| Formula | Space group | System | expt. | Method | Result |
|---|---|---|---|---|---|
| rhombohedral Zn₂HfSnO₆ | R3, No. 146 | Au(Zn) (site 2 of 2), 12.5% Au-doped | - | DFT-PBEsol | unit-cell parameter a 5.309 Å; c lattice constant 14.19 Å; average nearest-neighbor distance at the 3-coordinate dopant site 2.200 Å; relative change in volume per atom 1.439 % |
| triclinic Sc₂YInAl₂N₆ | P1, No. 1 | C(N) (site 2 of 6), 8.33% C-doped | - | DFT-PBE | unit-cell parameter a 5.150 Å; b 6.071 Å; c lattice constant 6.124 Å; average nearest-neighbor distance at the 4-coordinate dopant site 2.162 Å; relative change in volume per atom 0.761 % |
| SnSi2Ge3 | P3m1 | Bi substituting for Ge (next to 1 Si and 3 Sn), 1 in 12 | - | DFT-PBE | unit-cell parameter a 4.132 Å; c lattice constant 10.24 Å; average nearest-neighbor distance at the 4-coordinate dopant site 2.806 Å; relative change in volume per atom 3.246 % |
| HfSn₂ | - | film with its surfaces parallel to the (0001) planes, thickness ≈ 13 Å | - | DFT-PBE | unit-cell parameter a 5.536 Å; b 9.589 Å; mean nearest-neighbour distance 2.976 Å; vertical height h between the lowest and highest atoms 10.56 Å |
| rhombohedral ordered Ga₀.₈Al₀.₂P | R3m, No. 160 | - | - | DFT (LDA) | unit-cell parameter a 3.823 Å; c lattice constant 46.80 Å |
| ordered In₀.₅Ga₀.₅Se | - | atomically thin sheet | - | DFT-PBE | unit-cell parameter a 3.930 Å; b 6.835 Å; vertical height h between the lowest and highest atoms 5.155 Å |
| monoclinic ZrTiWSi₆ | P2, No. 3 | - | - | DFT-r2SCAN | unit-cell parameter a 4.777 Å; b 6.586 Å; c lattice constant 4.779 Å |
| A15 V3Ge | Pm-3n | - | a = 4.785 Å (diffraction) | DFT-PBEsol | unit-cell parameter a 4.706 Å |
| monoclinic ordered GaP₀.₂As₀.₈ | Cm, No. 8 | - | - | DFT-r2SCAN | unit-cell parameter a 6.887 Å; b 3.976 Å; c lattice constant 16.39 Å |
| trigonal Ag₇In₃ | P3m1, No. 156 | - | - | PBE+D3(BJ) | unit-cell parameter a 2.996 Å; c lattice constant 24.63 Å |
| orthorhombic ordered PbZr₀.₅Ti₀.₅O₃ | Amm2, No. 38 | - | - | DFT-PBE | unit-cell parameter a 4.027 Å; b 8.028 Å; c lattice constant 8.878 Å |
| GeSiO4 | Cmmm | under -1.5% of biaxial strain in the (001) plane ({001} on the underlying tetragonal axes) | - | DFT-PBEsol | unit-cell parameter a 5.971 Å; b 6.037 Å; c lattice constant 2.826 Å |
| MoGeSi | I4mm | W substituting for Mo, 1 in 9 | - | DFT-PBEsol | unit-cell parameter a 3.247 Å; c lattice constant 8.009 Å; average nearest-neighbor distance at the 10-coordinate dopant site 2.655 Å; relative change in volume per atom 0.077 % |
| rhombohedral gallium(II) sulfide | R3̄m, No. 166 | In(Ga), substitution level 1/14 | - | PBE+D3(BJ) | unit-cell parameter a 3.635 Å; c lattice constant 23.20 Å; average nearest-neighbor distance at the 4-coordinate dopant site 2.532 Å; relative change in volume per atom 1.376 % |
| orthorhombic PtCo₃Si₄ | Amm2, No. 38 | Pd(Co) (12-fold site), substitution level 1/12 | - | DFT-PBEsol | unit-cell parameter a 3.242 Å; b 6.115 Å; c lattice constant 9.691 Å; average nearest-neighbor distance at the 12-coordinate dopant site 2.699 Å; relative change in volume per atom 2.199 % |
| tetragonal ordered MgSn₀.₅Si₀.₅N₂ | I4̄, No. 82 | O(N), substitution level 1/16 | - | DFT (LDA) | unit-cell parameter a 4.660 Å; c lattice constant 8.862 Å; ⟨dNN⟩ at the dopant site 1.707 Å; relative change in volume per atom 0.772 % |
| InGaS3 | Cm | - | - | DFT-PBE | unit-cell parameter a 16.08 Å; b 3.810 Å; c lattice constant 7.381 Å; density 4.220 g/cm³; mean nearest-neighbour distance 2.431 Å; angle β between the conventional lattice vectors a and c 102.2 ° |
| hafnium ditelluride | - | atomically thin sheet | - | DFT-PBE | unit-cell parameter a 3.983 Å; vertical height h between the lowest and highest atoms 3.535 Å |
| monoclinic ordered Ga₀.₅Al₀.₅N | Cm, No. 8 | Sn(Al) (site 2 of 3), 11.1% Sn-doped | - | DFT-PBEsol | unit-cell parameter a 11.70 Å; b 3.174 Å; c lattice constant 7.538 Å; average nearest-neighbor distance at the 4-coordinate dopant site 2.114 Å; relative change in volume per atom 3.121 % |
| half-Heusler lithium zinc arsenide | - | - | a = 5.94 Å (powder), density 4.58 g/cm³ (zincblende) | DFT-PBE | unit-cell parameter a 5.974 Å; density 4.588 g/cm³; mean nearest-neighbour distance 2.587 Å; mean interatomic distance between zinc and its 4 nearest neighbouring atoms 2.587 Å |
| monoclinic ordered Ga₀.₆Al₀.₄P₀.₆As₀.₄ | Cm, No. 8 | Mg(Al) (next to 2 As and 2 P), 25% Mg-doped | - | DFT-r2SCAN | unit-cell parameter a 13.11 Å; b 3.882 Å; c lattice constant 9.702 Å; average nearest-neighbor distance at the 4-coordinate dopant site 2.534 Å; relative change in volume per atom 1.434 % |
| orthorhombic GeSi₂N₄ | Imma, No. 74 | Bi(Ge), substitution level 1/4 | - | DFT-PBE | unit-cell parameter a 5.724 Å; b 5.761 Å; c lattice constant 8.095 Å; average nearest-neighbor distance at the 6-coordinate dopant site 2.200 Å; relative change in volume per atom 5.630 % |
| 1T-PtSe2 | P-3m1 | - | a = 3.732, c = 5.072 Å (CdI2 type), density 9.53 g/cm³ | PBE+D3(BJ) | unit-cell parameter a 3.773 Å; c lattice constant 4.810 Å; density 9.886 g/cm³; mean nearest-neighbour distance 2.526 Å; average spacing between adjacent layers 4.810 Å |
| fluorite-type cobalt disilicide | Fm3̄m, No. 225 | Pt(Co), substitution level 1/8 | - | DFT-PBEsol | unit-cell parameter a 5.364 Å; average nearest-neighbor distance at the 8-coordinate dopant site 2.454 Å; relative change in volume per atom 2.971 % |